Calculated properties

Crystal, Symmetry, Functional, E_f [eV/atom], experiment
CuCrO2, R-3m, revTPSS, -1.42, "formation enthalpy = -670.8 kJ/mol (delafossite 3R, powder, 298 K, third-law analysis of literature emf data with measured heat capacity)"
U₃Si, "I4/mcm, No. 140", HSE06 hybrid DFT, -0.36, "formation enthalpy = -100 kJ/mol, or -0.27 eV/atom (fluorine bomb calorimetry)"
Cu₆Sn₅, "C2/c, No. 15", AM05, -0.05, "formation enthalpy = -77.4 kJ/mol (η', 298 K)"
Mn3Ta2O8, I41/a, DFT (PBE), -2.15, -
Cs₂KMnF₆, "Fm3̄m, No. 225", r²SCAN0, -3.10, -
chalcopyrite AgGaSe2, I-42d, revPBE, -0.44, "formation enthalpy = -239.4 kJ/mol (298 K, EMF)"
hemimorphite (Zn₄Si₂O₇(OH)₂·H₂O), -, r2SCAN meta-GGA, -1.88, "formation enthalpy = -3865 kJ/mol for Zn4Si2H4O10 (298.15 K, melt solution calorimetry)"
Mn₃Al₂Si₃O₁₂ garnet, -, r²SCAN+D4, -2.85, formation enthalpy = -5695 kJ/mol (polycrystal)